* Ce-Ni-Al compound CeNi2Al3 in P6/mmm: rVV10 net magnetization 0.00 μ_B/atom
* CaNb2O6 in Pbcn: r2SCAN+D3 length of lattice vector a 14.964 Å, b-axis lattice constant 5.734 Å, cell parameter along the c axis 5.205 Å; vs expt.: a = 14.981, b = 5.749, c = 5.224 Å (powder, X-ray diffraction, on the paper's own axes)